Computed values

Ni2ZrSc in No. 123
functional: PBEsol
lowest zone-center optical phonon frequency (negative if imaginary): 107.8 cm^-1

GeSe in No. 166
functional: HSEsol+SOC
computed min. direct gap: 0.343 eV
observed: GeSe (Pnma): smallest direct gap = 1.15 eV (single crystal, room-temperature absorption)